First-principles data

compound & space group & case & method & remark & result & measured \\
\hline
MoPtAu & Cmmm & lattice fixed to that of MoPdPt & HSE06 & - & density of states within about 0.2 eV of the Fermi level 0.526 states/eV per atom; shear modulus (Hill average) 115.3 GPa; Young's modulus (Hill average) 308.4 GPa; Poisson's ratio (Hill average) 0.337; longitudinal speed of sound in a polycrystal 5.087 km/s; transverse speed of sound in a polycrystal 2.521 km/s & - \\
MoPd2 & I4/mmm & - & rMGGAC & - & density of states within about 0.4 eV of the Fermi level 0.709 states/eV per atom & - \\
YRu4Si6 & I-42m & -1.5% axial strain in the [110] direction & PBEsol & - & density of states within about 0.4 eV of the Fermi level 0.352 states/eV per atom; energy relative to the unstrained cell 2.389 meV/atom; uniaxial stress, positive in tension -3.278 GPa & - \\
CrV3C2N2 & P-6m2 & - & r2SCAN & - & density of states within about 0.2 eV of the Fermi level 0.497 states/eV per atom; spin polarisation near the Fermi level 19.97 %; largest spin moment on one atom 0.927 μB & - \\
PdAuSn2 & P-3m1 & pressure: 2 GPa & OFR2 & - & volume 20.6 Å³/atom & - \\
Ti3MoCo2Si2Ge & Ima2 & - & MACE-MPA-0 (machine-learned potential) & - & volume 13.9 Å³/atom & - \\
SiS2 & I4/mcm & - & LDA & - & volume 23.9 Å³/atom & SiS2 (I-42d): volume 21.34 Å³/atom (diffraction) \\
Mg2Pt4B & Cmmm & (001) plane strained biaxially by -3% & r2SCAN & - & volume 14.3 Å³/atom & - \\
Pb3SnS4 & C2/c & -1% axial strain in the [001] direction & HSE06 & - & calculated band gap 0.42 eV & - \\
AgCuHgGeTe4 & P1 & - & N12 & doubtful: it includes the strain energy of another functional's geometry & energy of formation -0.06 eV/atom & - \\
CO2 & C2/c & pressure: 1.5 GPa & rVV10 & - & mean electron mass 0.69 m_e & - \\
Pb5ZnSTe5 & P3m1 & - & PBE0 & - & calculated smallest direct gap 2.114 eV & - \\
Y6Sb5S & C2/m & - & PET-MAD-S 1.6 (machine-learned potential) & without LO-TO splitting & top optical phonon 192 cm-1 & - \\
BaLaFe2O5 & P4/mmm & - & SevenNet-0 (machine-learned potential) & - & shear modulus (Hill average) 39.42 GPa; Young's modulus (Hill average) 105.7 GPa; elastic constant C11 175.8 GPa; elastic constant C12 131.0 GPa; elastic constant C13 63.75 GPa; elastic constant C33 149.5 GPa & - \\
Lu6Bi2O & Fm-3m & - & r2SCAN & - & density 11.53 g/cm³; mean distance to the nearest neighbour 2.604 Å; lattice constant a 9.490 Å; mean distance from the Bi site to its 12 nearest neighbours 3.355 Å & - \\
TaMoNiAl9 & R3 & at 10 GPa & PBEsol & - & density of states within about 0.4 eV of the Fermi level 0.440 states/eV per atom & - \\